Computed values

Within GGA-PBEsol, an ultrathin sheet of Fe2AsCl (uniaxial strain of +1.6% parallel to the shortest primitive vector, no Poisson relaxation) is found to have a net magnetic moment of 1.19 μB/atom. Within r2SCAN+rVV10, CoSbO4 [I-4m2, No. 119] (+1.6% (100) biaxial strain) (remark: doubtful) is found to have a net magnetic moment of 0.30 μB/atom. Within WC, Co3Li4OF8 [Cm, No. 8] (-1% (100) biaxial strain) is found to have a net magnetic moment of 0.56 μB/atom. MoMnO4 [Cmmm] was studied in rVV10, where its net magnetic moment equals 0.65 μB/atom. Ni3Pt [C2/m, No. 12] (+1% [001] uniaxial strain) was studied in r²SCAN, where its net magnetic moment equals 0.71 μB/atom. In experiments on unstrained Ni0.75Pt0.25 (alloy), the saturation moment per atom is 0.44 μB. CdMnSe2 [Cm] (+1.6% biaxial strain in the (010) plane) was studied in LAK, where its net magnetic moment equals 0.00 μB/atom. Within GGA-PBEsol, CoAl2O4 [Fd-3m] (on the lattice of CoNi2O4) is found to have a net magnetic moment of 0.43 μB/atom. Rb2FeNiF6 [R3m] was studied in PBE+U, where its net magnetic moment equals 0.20 μB/atom. Within r²SCAN, CrAuTe2 [P-3m1, No. 164] (remark: not the ground state) is found to have a net magnetic moment of 0.81 μB/atom. Within r²SCAN, RuCo2O4 [Imma, No. 74] is found to have a net magnetic moment of 0.38 μB/atom. Within GGA-PBEsol, MnTiBa2Sb4 [I-4m2, No. 119] (+2.25% shear, axes [110] and [001]) (remark: doubtful) is found to have a net magnetic moment of 0.38 μB/atom. NiCo7Fe8 [P4/mmm, No. 123] was studied in GGA-PBE, where its net magnetic moment equals 2.18 μB/atom. Cu2Sb-type Mn2Sb was studied in GGA-PBE, where its net magnetic moment equals 0.00 μB/atom. As measured, it has a saturation moment per atom of 0.553 μB (polycrystal, SQUID magnetometry). Within MS2, cubic perovskite SrFeO3 [Pm-3m] (remark: doubtful: the k-mesh, or the interpolation on it, may be too coarse) is found to have a net magnetic moment of 0.69 μB/atom. In experiments on it, the saturation moment per atom is 0.7 μB (in a saturating field, 4 K, pulsed-field magnetization along [111]). Within r²SCAN, ordered MnSi0.5Ge0.5 [P2_1, No. 4] (+3.38% shear, axes [100] and [010]) is found to have a net magnetic moment of 1.03 μB/atom. Experimentally, unstrained MnSi0.5Ge0.5 (alloy, B20 cubic chiral, P213) has a saturation moment per atom of 0.5 μB (high-field magnetization). Ag3V4YO12 [C2/m, No. 12] was studied in PBE+U, where its net magnetic moment equals 0.01 μB/atom. RuTaBa2O6 [P4/mmm, No. 123] was studied in r²SCAN, where its net magnetic moment equals 0.11 μB/atom. NiCoFe2 [P4/mmm, No. 123] was studied in r²SCAN, where its net magnetic moment equals 2.12 μB/atom. A sheet of FeGaO2Br2 (on the lattice of FeGaO2Cl2) was studied in LDA, where its net magnetic moment equals 0.00 μB/atom. CrInMn2O5 [P6_3/mmc, No. 194] was studied in PBE+U, where its net magnetic moment equals 1.44 μB/atom. Fe3Co3Ga2C [P4mm] (at 4.5 GPa) was studied in rSCAN, where its net magnetic moment equals 1.13 μB/atom. Within PBE+U, Mn2CoPO7 [Cm] is found to have a net magnetic moment of 0.00 μB/atom. AlZnCuMn [P4mm, No. 99] (4 GPa) was studied in GGA-PBE, where its net magnetic moment equals 0.60 μB/atom. Within GGA-PBE, spherocobaltite (CoCO3) (AFM stacking of FM (10-10) layers) is found to have a net magnetic moment of 0.00 μB/atom.